Computed values

Calculations on BiCs4O5P in #8 with DD-RSH-CAM yield a computed smallest valence-to-conduction band gap at the same k-point of 3.724 eV and a median optical excitation energy of 10.11 eV.

Calculations on Al3NiRu in #65 with r2SCAN meta-GGA yield a mean atomic volume of 13.1 Å³ per atom.

Calculations on Ga4NbRh6Ti in #65 with HISS+SOC yield a computed band gap of 0.00 eV.

Calculations on Au4SnGeSb2 in Cmmm with DFT (PBEsol) yield a mean atomic volume of 21.7 Å³ per atom.

Calculations on Al5InNSb5 in #156 with HSE06 hybrid DFT yield a mean density of states in a window of roughly ±0.4 eV centred on EF of 0.071 states/eV per atom.

Calculations on Be2Cd3Se2Te3 in #160 with MGGAC yield a computed band gap of 1.76 eV.

Calculations on CSi in #156 ((11-20) plane strained biaxially by -1%) with evGW0@r2SCAN yield a computed smallest valence-to-conduction band gap at the same k-point of 4.035 eV. In experiments on unstrained CSi (cubic, F-43m), the smallest direct gap is 6.0 eV (300 K).

With r2SCAN+D3(BJ), we obtain for N in #63 (at 4.5 GPa) a mean atomic volume of 13.9 Å³ per atom.

Calculations on Ca4Mg2As2BiSb in Cm (+0.5% uniaxial strain along [001]) with SevenNet-0 (machine-learned potential) yield a mean atomic volume of 28.7 Å³ per atom.

With r2SCAN meta-GGA, we obtain for Cu2Se4SnSr in #121 a mean atomic volume of 25.2 Å³ per atom.

With r2SCAN+rVV10, we obtain for C6H18Cl4P2Si in #14 (at 0.5 GPa) (remark: doubtful) an electron effective mass of 2.38 m_0.

With DFT (PBEsol), we obtain for Co2GeMg in #123 a mean atomic volume of 12.0 Å³ per atom.

With revTPSS, we obtain for Ca2S4Si in #11 (remark: doubtful: it includes the strain energy of another functional's geometry) a formation enthalpy of -1.60 eV atom⁻¹.

Calculations on Ca2Sb2Zn in #12 ((010) plane strained biaxially by -1%) with DFT (PBEsol) yield a mean density of states in a window of roughly ±0.2 eV centred on EF of 0.185 states/eV per atom, an E_strain of 1.432 meV per atom and an average in-plane normal stress (+ tensile, − compressive) of -0.859 GPa.

Calculations on CdGeLi2Se3Te in #8 with MACE-MPA-0 (machine-learned potential) (remark: without LO-TO splitting) yield an ω_max(Γ) of 334 cm⁻¹.

With HSE06+D3, we obtain for F2O6P2Ti in #147 (at 0.5 GPa) a cell parameter a of 5.139 Å, a c of 6.148 Å, a density of 2.879 g/cm^3, a mean nearest-neighbour (NN) spacing of 1.547 Å, a smallest first-neighbour distance of oxygen of 1.502 Å and a first-shell O bond distance (max.) of 1.502 Å.

Calculations on Be3HgS7Zn3 in #160 with PET-OMat-S (machine-learned potential) yield a mean atomic volume of 18.5 Å³ per atom.

Calculations on Mg2N4SiSn in #121 (at 1.5 GPa) with optB88-vdW yield a direction-averaged hole mass mh (harmonic mean) of 1.401 m_0.

With HSE06+D3(BJ), we obtain for C10H16N2O3Te4 in C2/c a computed band gap of 2.46 eV.

With DFT (PBEsol), we obtain for Cd3S2Te4Zn3 in #156 a bulk modulus B of 50 GPa.

With rev-vdW-DF2, we obtain for AlGa3In2Se6 in #1 (P1 atomic arrangement) a total-energy difference E − E(ordered Cm) of 0.435 meV per atom.

With PET-OMAD-S (machine-learned potential), we obtain for As2In5NP2 in #160 a lowest Γ-point phonon frequency excluding acoustic modes (imaginary reported as negative) of 30.83 cm⁻¹.

Calculations on α-PbO2-type O2Sn in #60 ((100) plane strained biaxially by -1.5%) with SCAN yield a mean atomic volume of 11.7 Å³ per atom. Measurements on unstrained O2Sn (P42/mnm) find a volume of 11.92 Å³/atom (diffraction).

Calculations on Ca6In2O in #225 ((110) plane strained biaxially by +2%) with HSE06 hybrid DFT yield a mean density of states in a window of roughly ±0.2 eV centred on EF of 0.866 states/eV per atom, an E_strain of 5.129 meV per atom and an average in-plane normal stress (+ tensile, − compressive) of 1.435 GPa.